Computed values

monoclinic SnB2O5 (space group P2_1/c)
functional: DFT-HSE06
theoretical band gap: 3.79 eV

NaLiV2Mo2O12 (space group R3)
functional: DFT-HSE06
theoretical band gap: 3.62 eV

tetragonal BeSnSb2 (space group P-4m2)
functional: DFT-HSE06
theoretical band gap: 0.00 eV

Al10As4S9 (space group R3)
functional: r²SCAN+rVV10
theoretical band gap: 2.53 eV

trigonal NaPrGeTeS2 (space group P3m1)
functional: DFT-HSE06
remark: 4f levels left out
theoretical band gap: 1.74 eV

triclinic PbBi6O12 (space group P-1)
functional: DFT-r2SCAN
theoretical band gap: 1.11 eV

hexagonal NaTaO2 (space group P6_3/mmc)
functional: DFT-HSE06
theoretical band gap: 2.37 eV

orthorhombic LaHfTaO6 (space group Pna2_1)
functional: r²SCANh
theoretical band gap: 5.52 eV

monoclinic NaCaPbInSe4 (space group C2/c)
functional: DFT-HSE06
theoretical band gap: 0.89 eV

cubic NiS2 (space group Fd-3m)
functional: r²SCAN+rVV10
theoretical band gap: 0.00 eV
experiment: NiS2 (cubic pyrite, Pa-3): band gap 0.3 eV (300 K, optical studies)

monoclinic NaAg3Sc4S8 (space group C2)
functional: DFT-r2SCAN
theoretical band gap: 1.39 eV

monoclinic GaNbO4 (space group C2/m)
functional: DFT-HSE06
theoretical band gap: 5.22 eV

orthorhombic Zn4Sb2Te3 (space group P222_1)
functional: G0W0 with spin-orbit coupling
theoretical band gap: 1.70 eV

cubic Ni6SiO8 (space group Fm-3m)
functional: DFT-HSE06
theoretical band gap: 4.69 eV

hexagonal WB (space group P6_3/mmc)
functional: DFT-HSE06
theoretical band gap: 0.00 eV
experiment: WB (β, orthorhombic Bf CrB-type, Cmcm): band gap 0 eV (metallic, no gap)

SiAsS (space group P-1)
functional: DD-r²SCANH with spin-orbit coupling
theoretical band gap: 2.24 eV